crystal; space group; case; functional; remark; result; lab value
AuBiPdSn; P3m1; fixed AuCuSnBi cell; PBEsol; doubtful; Fermi-surface average of vF 8.318 10⁵ m/s; -
CsCl-type lithium auride; Pm-3m; -; PBE+D3(BJ); doubtful; Fermi-surface average of vF 8.599 10⁵ m/s; -
RuCo2Cu; Cm; -; PBE; -; "Fermi-surface average of vF 2.497 10⁵ m/s; DOS spin polarization near EF -34.52 %; largest on-site spin moment 1.781 Bohr magnetons"; -
Bi2CdSi; P-4m2; -; PBEsol; doubtful; Fermi-surface average of vF 5.817 10⁵ m/s; -
TiZrGe2; Cmmm; at 5 GPa; LDA; doubtful; Fermi-surface average of vF 3.478 10⁵ m/s; -
Ag2AlCo; P3m1; under an applied pressure of 2.5 GPa; r²SCAN; doubtful; Fermi-surface average of vF 6.232 10⁵ m/s; -
MnNi3; Pm-3m; +1.6% biaxial strain parallel to (110), zero out-of-plane strain; LDA; -; "Fermi-surface average of vF 1.926 10⁵ m/s; DOS spin polarization near EF 16.41 %; largest on-site spin moment 2.806 Bohr magnetons; strain energy Es 8.590 meV/atom; mean in-plane normal stress in the tension-positive convention 8.101 GPa"; unstrained MnNi3 (Pm-3m): ordered moment = 3.5 μB (for Mn, roughly)
B2 IrAl; Pm-3m; -; PBE; -; "Fermi-surface average of vF 3.884 10⁵ m/s; GH 94.70 GPa; modulus of elasticity (Hill average) 250.0 GPa; elastic stiffness constant C11 309.4 GPa; elastic stiffness constant C12 192.8 GPa; elastic stiffness constant C44 131.1 GPa"; -
SbSe3; P4/mmm; -; PBEsol+D3+SOC; doubtful; Fermi-surface average of vF 10.35 10⁵ m/s; -
Al2Ca; P6/mmm; initially P-3m1; vdW-DF-cx; doubtful; Fermi-surface average of vF 7.745 10⁵ m/s; -
CeMg; Pm-3m; +1.6% uniaxial strain along [001]; PBE; -; "Fermi-surface average of vF 0.957 10⁵ m/s; strain energy Es 0.712 meV/atom; uniaxial stress (tension positive) 0.360 GPa"; -
bcc antimony; -; -; PBEsol; doubtful; "Fermi-surface average of vF 14.52 10⁵ m/s; total energy with respect to the Pm-3m structure 132.2 meV/atom"; -
Sn3Y; Fm-3m; under an applied pressure of 3 GPa; r²SCAN+D3(BJ)+SOC; doubtful; Fermi-surface average of vF 6.217 10⁵ m/s; -
In (indium); Pm-3m; -; PBEsol; doubtful; Fermi-surface average of vF 13.70 10⁵ m/s; -
TiSSe; R3m; -; PBE; -; Fermi-surface average of vF 1.941 10⁵ m/s; -
TaC (tantalum monocarbide); P63/mmc; -; PBE; doubtful; Fermi-surface average of vF 5.903 10⁵ m/s; -
TaMo; Pm-3m; -; revTPSS; doubtful; Fermi-surface average of vF 7.804 10⁵ m/s; -
CsCl-type AlSc; -; fixed ScPt cell; rev-vdW-DF2; doubtful; Fermi-surface average of vF 4.543 10⁵ m/s; -
rock-salt tantalum mononitride; -; -; PBEsol; -; Fermi-surface average of vF 10.36 10⁵ m/s; -
GaSi2Sr; P4/mmm; under an applied pressure of 0.5 GPa; PBE+SOC; doubtful; Fermi-surface average of vF 6.347 10⁵ m/s; -
NbP2Ta; P-6m2; -; LDA; -; Fermi-surface average of vF 3.534 10⁵ m/s; -
AuBiO2; P4mm; -; PBEsol; -; Fermi-surface average of vF 2.551 10⁵ m/s; -
TaAs (tantalum arsenide); P63/mmc; -; r²SCAN+rVV10; doubtful; Fermi-surface average of vF 4.043 10⁵ m/s; -
La3Sc; Imm2; -2.4% [010] uniaxial strain; r²SCAN; -; "Fermi-surface average of vF 2.060 10⁵ m/s; strain energy Es 2.856 meV/atom; uniaxial stress (tension positive) -1.042 GPa"; -
NbReW2; P4mm; -; PBE; doubtful; Fermi-surface average of vF 4.551 10⁵ m/s; -
Mn2SnW; Fm-3m; -; r²SCAN; -; Fermi-surface average of vF 3.013 10⁵ m/s; -
L12 NiPt3; -; -; PBEsol; doubtful; Fermi-surface average of vF 2.945 10⁵ m/s; -
C2TiW; P-6m2; -; SCAN; -; Fermi-surface average of vF 6.336 10⁵ m/s; -
CGePb2; R3m; -; r²SCAN; doubtful; Fermi-surface average of vF 7.865 10⁵ m/s; -
Ag; Fm-3m; -; PBE; -; "Fermi-surface average of vF 13.90 10⁵ m/s; GH 27.85 GPa; modulus of elasticity (Hill average) 75.82 GPa; elastic stiffness constant C11 111.2 GPa; elastic stiffness constant C12 81.13 GPa; elastic stiffness constant C44 42.03 GPa"; shear modulus = 30 GPa (polycrystal, annealed, commercial purity), Young's modulus = 82.7 GPa (isotropic), C11 = 124 GPa (fcc, 298 K), C12 = 93.7 GPa (single crystal, 298 K), C44 = 46 GPa (single crystal, 300 K)
rock-salt cadmium selenide; -; -; PBE; -; Fermi-surface average of vF 4.319 10⁵ m/s; -
L12 Ag3Au; Pm-3m; -; r²SCAN; doubtful; Fermi-surface average of vF 11.34 10⁵ m/s; -